Calculated properties

## In4PAs3 (R3m), +1.2% uniaxial strain along [11-20]
PBEsol results
average volume per atom: 27.7 Å3/atom

## Sc3GaN4 (R-3m), -3.6% biaxial strain in the (0001) plane
PBE results
average volume per atom: 10.5 Å3/atom

## CdO (Fm-3m)
optB88-vdW results
average volume per atom: 13.5 Å3/atom
measured: volume = 12.94 Å³/atom (diffraction)

## tetragonal BaS3 (P-42_1m)
PBE results
average volume per atom: 25.7 Å3/atom
measured: BaS3 (P21212): volume = 24.16 Å³/atom (diffraction)